Computed values

Sc2Sr2BaO6 (101) surface (I4/mmm), 4.0 Å film; SCAN+rVV10; calculated band gap: 3.29 eV
Ca2Ag, (10-10) film, about 7 Å thick, with La for the outermost Ca; DFT-PBEsol; calculated band gap: 0.00 eV
Al6Cu2CoRh (11-20) surface (P3m1), 6.1 Å film; DFT-r2SCAN; calculated band gap: 0.00 eV
AgZrHf (110) surface (P4/mmm), 9.0 Å film; DFT-HSE06; calculated band gap: 0.00 eV
Ga2RuCa (R-3m); DFT-HSE06; calculated band gap: 0.00 eV
AuAgK2Se2 (Amm2); DFT-HSE06; calculated band gap: 0.60 eV
SnTe3 (P4/nmm), (110) surface, 9.3 Å film; MS-PBEl; calculated band gap: 0.00 eV
lacunar spinel GaV4Se8 (001) surface (F-43m), 15.1 Å film; PBEsol+DMFT; calculated band gap: 0.00 eV; vs measured: bulk GaV4Se8 (cubic lacunar spinel, F-43m): band gap = 0.17 eV (single crystal, 300 K, infrared reflectivity)
V2NiS4 (010) surface (C2/m), 4.8 Å film; PBEsol+DMFT; calculated band gap: 0.00 eV
In6Ag3Ba2 (10-10) surface (P-62m), 7.4 Å film; DFT-HSE06; calculated band gap: 0.00 eV
MgZnSSe (Cm); DFT-HSE06; calculated band gap: 3.13 eV
CoCaSi (100) surface (P4/nmm), 5.8 Å film; DFT (LDA); calculated band gap: 0.00 eV
Hf3TiSe8 (R-3m), sheet, 1 layer; HSE06+D3; calculated band gap: 0.89 eV
TaRu3Al2 (P4/mmm), (110) surface, 8.7 Å film; mBEEF; calculated band gap: 0.00 eV
Al8Pt3Ru5 (Pm-3m); DFT-r2SCAN; calculated band gap: 0.00 eV
Sc4Hf5ZrCo4 (P1); DFT-HSE06; calculated band gap: 0.00 eV
GaCo2Nb (110) surface (Fm-3m), 8.3 Å film; BEEF-vdW; calculated band gap: 0.00 eV
magnesium metagermanate (Cm); DFT-r2SCAN; calculated band gap: 0.79 eV; vs measured: MgGeO3 (Pbca): optical gap = 5.68 eV (polycrystal, 295 K, diffuse reflectance)
Zn2Ni6N, (111) thin film, about 12 Å thick (on the ordered crystal's own axes), with Cu for the outermost Ni; DFT-HSE06; calculated band gap: 0.00 eV
VMoTe4 (Cm), atomically thin sheet, 3 layers; HSE06+D3(BJ); calculated band gap: 0.00 eV
CoY3Te (P2_1/m); DFT-HSE06; calculated band gap: 0.00 eV
Mo4Nb (100) surface (I4/m), 3.5 Å film; PBEsol+DMFT; calculated band gap: 0.00 eV
BiLaO2Se (P2_1/m); DFT-HSE06; calculated band gap: 3.10 eV
InAuSc, (11-20) thin film, about 9 Å thick; DFT-r2SCAN; calculated band gap: 0.00 eV